Calculated properties

lead monoxide (PbO) in Pmn2_1 by rev-vdW-DF2 (remark: doubtful) -> volume 19 Å³/atom; vs experimental value: PbO (P4/nmm): volume = 19.63 Å³/atom (78 K, diffraction)